DFT results

Within PBE0@PBE, HgZnS2 (Cm, no. 8) is found to have a computed widest gap in the density of states around EF of 2.316 eV and a computed HOMO-LUMO energy gap ΔEHL of 2.316 eV.

SrCeO3 (P3m1, no. 156) was studied in HSEsol, where its computed widest gap in the density of states around EF equals 3.486 eV and its computed HOMO-LUMO energy gap ΔEHL equals 3.486 eV.

An I_Te center in a sheet of InTe (doped with 25% iodine) was studied in DFT-LDA, where its computed widest gap in the density of states around EF equals 0.837 eV and its computed HOMO-LUMO energy gap ΔEHL equals 0.000 eV.

Within DFT-LDA, a V_Si^0 center (site 4 of 4) in SnGeSi4N8 (Pm, no. 6) (28 atoms/cell) is found to have a computed widest gap in the density of states around EF of 1.704 eV and a computed HOMO-LUMO energy gap ΔEHL of 0.000 eV.

Within DFT-LDA, a C_N center (site 1 of 6) in InGaAl4N6 (Cm, no. 8) (1/24 substitution) is found to have a computed widest gap in the density of states around EF of 2.194 eV and a computed HOMO-LUMO energy gap ΔEHL of 0.149 eV.

Within r2SCAN meta-GGA, a neutral N vacancy in willemite-II Si3N4 (I-43d) (28-atom cell) is found to have a computed widest gap in the density of states around EF of 2.015 eV and a computed HOMO-LUMO energy gap ΔEHL of 0.000 eV. Measurements on undoped Si3N4 (amorphous) find a band gap of 5.0 eV (stoichiometric).

Within HSE06 hybrid DFT, WMoS4 (P-6m2, no. 187) is found to have a computed widest gap in the density of states around EF of 1.390 eV and a computed HOMO-LUMO energy gap ΔEHL of 1.390 eV. In experiments on WMoS4 (alloy, P63/mmc), the band gap is 1.4 eV (photoluminescence at ambient conditions).

Within r2SCAN0, Ba2ZrTiO6 (Fm-3m) is found to have a computed widest gap in the density of states around EF of 4.996 eV and a computed HOMO-LUMO energy gap ΔEHL of 4.996 eV. In the lab, Ba2ZrTiO6 (alloy, Pm-3m) shows a band gap of 3.3 eV (diffuse reflectance).